Formula  Space group  Functional  Volume [Å^3/atom]  measured
CClN  I4mm  r2SCAN+D3(BJ)  23.4  CClN (Pmmn): volume 21.63 Å³/atom (diffraction)